Simulation summary

formula & space group & system & functional & remark & calculated E$_{g}$ (direct) [eV] & measured \\
\hline
InCu$_{7}$O$_{4}$ & C2/m & -3% (001) biaxial strain & GGA-PBEsol & doubtful: the gap is so narrow that the bands may be crossed or inverted & 0.153 & - \\
AlBN$_{2}$ & Pmma & under an applied pressure of 4.5 GPa & GW (G0W0 from PBE) & - & 3.847 & - \\
ordered In$_{0.5}$Ga$_{0.5}$S & R3m & +2% (0001) biaxial strain, out-of-plane dimension fixed & HSE06@PBE & - & 1.246 & - \\
MgBe$_{2}$P$_{2}$ & P-3m1 & -0.8% uniaxial strain parallel to [11-20] & r²SCAN & - & 3.127 & - \\
CaLa2S4 & I-42d & - & HSE06@PBE & - & 3.222 & CaLa2S4 (Th3P4 type, I-43d): band gap = 2.7 eV (powder) \\
ScLuO$_{3}$ & P3m1 & -3% uniaxial strain parallel to [1-100] & GGA-PBEsol & - & 4.135 & - \\
WMoS3Se & P3m1 & +3% biaxial strain in the (0001) plane & GGA-PBE & - & 1.263 & - \\
SrAl$_{2}$HfO$_{6}$ & P4/mmm & - & GGA-PBE & - & 2.749 & - \\
Sc2O3 & C2/m & -3.6% uniaxial strain along [001] & GGA-PBEsol & - & 3.780 & unstrained Sc2O3 (Ia-3): band gap = 5.7 eV \\
rutile GeO2 & P42/mnm & +0.5% biaxial strain in the (001) plane & HSE06@PBE & - & 3.366 & unstrained GeO2 (rutile, P42/mnm): band gap = 4.68 eV (10 K, optical absorption) \\
zinc-blende GaAs & - & - & PBEsol0 & - & 1.735 & band gap = 1.42 eV (sphalerite, 298 K) \\
In2S3 & R-3c & +2.4% biaxial strain in the (0001) plane & PBE0 & doubtful: the step to a band edge, which was taken from another method's bands, may not hold here & 1.821 & unstrained In2S3 (β, tetragonal, spinel type, I41/amd): smallest direct gap = 2.03 eV \\
GaAl3N4 & Pmm2 & - & HSE & - & 3.940 & GaAl3N4 (alloy, P63mc): band gap = 5.2 eV (film, doped, 295 K, photoluminescence) \\
BaCu2SnSe4 & Ama2 & -2.4% biaxial strain in the (100) plane, other dimensions held & GGA-PBE & - & 0.488 & unstrained BaCu2SnSe4 (Ama2): band gap = 1.72 eV (powder) \\
AlSb & F-43m & -3% uniaxial strain parallel to [111] & HSE06@PBE & - & 1.830 & unstrained AlSb (zincblende, F-43m): smallest direct gap = 2.32 eV (77 K, optical) \\
ordered ZnS$_{0.75}$Se$_{0.25}$ & P3m1 & uniaxial [11-20] strain of +2%, laterally clamped & HSE06@PBE & - & 2.615 & - \\
ordered In$_{0.4}$Al$_{0.6}$As & R3m & -3% (0001) biaxial strain & revPBE+D3(BJ) & - & 0.953 & - \\
ordered CuIn$_{0.5}$Al$_{0.5}$Se$_{2}$ & P-3m1 & +1.5% uniaxial strain parallel to [11-20] & GGA-PBE & - & 0.638 & - \\
zinc-blende SnC & - & - & HSE06@PBE & - & 1.549 & - \\
CsRbAl2BrCl5 & Imm2 & - & DFT-LDA & - & 1.870 & - \\
alpha-quartz SiO$_{2}$ & - & - & GGA-PBE & - & 7.079 & SiO2 (P42/mnm): optical gap = 8.75 eV (single crystal, 290 K, optical absorption threshold) \\
8H-ZnS & P63mc & at 6 GPa & HSE06@PBE & - & 3.771 & ZnS (8H, P63mc) at ambient pressure: band gap = 3.83 eV \\
ordered Zr$_{0.5}$Hf$_{0.5}$O$_{2}$ & Cmmm & - & HSE06@PBE & - & 5.644 & - \\
Ga$_{2}$AlBN$_{4}$ & Pm & - & HSE06@PBE & - & 4.030 & - \\
Cd2SSe & R3m & - & HSE03 & - & 1.489 & - \\
YIn$_{3}$Ga$_{2}$N$_{6}$ & P3m1 & in the YSc$_{3}$Ga$_{2}$N$_{6}$ lattice & r²SCAN0 & - & 3.407 & - \\
YLuO$_{3}$ & Pm-3m & - & TPSS & - & 1.045 & - \\
ordered WSe$_{1.75}$Te$_{0.25}$ & P3m1 & -1.5% (0001) biaxial strain & PBE0@PBE & - & 2.401 & - \\
ordered GaAs$_{0.6}$Sb$_{0.4}$ & R3m & +3.6% (11-20) biaxial strain, out-of-plane dimension fixed & GGA-PBE & doubtful: the gap is so narrow that the bands may be crossed or inverted & 0.040 & GaAs0.6Sb0.4 (alloy, F-43m): band gap = 0.95 eV (298 K, E0 transition; flash-evaporated films and bulk samples, optical measurement) \\
ordered CsAuI$_{1.5}$Cl$_{1.5}$ & Fmm2 & - & GGA-PBE & - & 0.671 & - \\
TiSiO4 & F-43m & - & GW (G0W0 from PBE) & - & 7.125 & - \\
ordered RuGe$_{0.25}$Si$_{0.75}$ & R3 & uniaxial [0001] strain of +2.4%, laterally clamped & HSE06@PBE & doubtful: the step to a band edge, which was taken from another method's bands, may not hold here & 0.353 & - \\